Crystal & Space group & observed & Theory & Volume [Å³/atom] \\
\hline
BaNi2F6 & P-31m & - & r2SCAN+U & 15.2 \\
Ba2CuScO4 (barium copper scandium oxide) & P4/mmm, #123 & - & r²SCAN & 17.0 \\
LaCu2Sn2 & P4/nmm & volume 20.94 Å³/atom (diffraction) & r²SCAN & 21.5 \\
Ca-Rh-In compound CaRhIn2 & Pnma, #62 & - & r²SCAN & 22.3 \\
Ti-Ni-Zn compound Ti2Ni3Zn & P-3m1, #164 & - & GGA-PBEsol & 12.5 \\
CsCuCoF6 (cesium copper cobalt fluoride) & C2/c, #15 & - & r²SCAN & 15.2 \\
ZrMoN2 (zirconium molybdenum nitride) & P4/mmm, #123 & - & r²SCAN & 11.2 \\
LaFeGe2O7 & P2_1/c, #14 & - & r2SCAN+U & 13.0 \\
AgGaGeS4 (AGGS) & P1, #1 & - & r²SCAN & 23.0 \\
Li3Ca2Ni3N3 (lithium calcium nickel nitride) & Pmmm, #47 & - & r²SCAN & 13.7 \\
ScInTe3 (scandium indium telluride) & R3m, #160 & - & r²SCAN & 34.1 \\
Au & Fm-3m & volume 16.96 Å³/atom (diffraction) & r²SCAN & 17.5 \\
Zn2V4O9 (zinc vanadium oxide) & C2/c, #15 & - & r2SCAN+U & 10.3 \\
Zr9S2 (zirconium sulfide) & I4_1/amd, #141 & volume 20.77 Å³/atom (diffraction) & r²SCAN & 21.0 \\
ZrMnGe & Pnma & - & r²SCAN & 17.1 \\
BaSiP2 & I-42d, #122 & - & HSE & 24.6 \\
Pr2Co2SnC (praseodymium cobalt tin carbide) & Immm, #71 & - & r²SCAN & 19.8 \\
Sc-Mg-Co compound Sc3MgCo2 & P4/mmm, #123 & - & r²SCAN & 18.4 \\
α-GeTe & R3m & GeTe (Fm-3m): volume 27.27 Å³/atom (diffraction) & r2SCAN+rVV10 & 27.2 \\
LiGaSi & F-43m & volume 18.83 Å³/atom (diffraction) & r²SCAN & 16.5 \\
SrCu3Hf4O12 (strontium copper hafnium oxide) & Im-3, #204 & - & r2SCAN+U & 11.7 \\
Na2RuO3 (sodium ruthenium oxide) & C2/m, #12 & Na2RuO3 (C2/c): volume 11.30 Å³/atom (diffraction) & r²SCAN & 11.1 \\
Ba4P2O & I4/mmm, #139 & - & r²SCAN & 31.8 \\
CuAu2VTe4 & P-42m & - & r2SCAN+rVV10 & 27.8 \\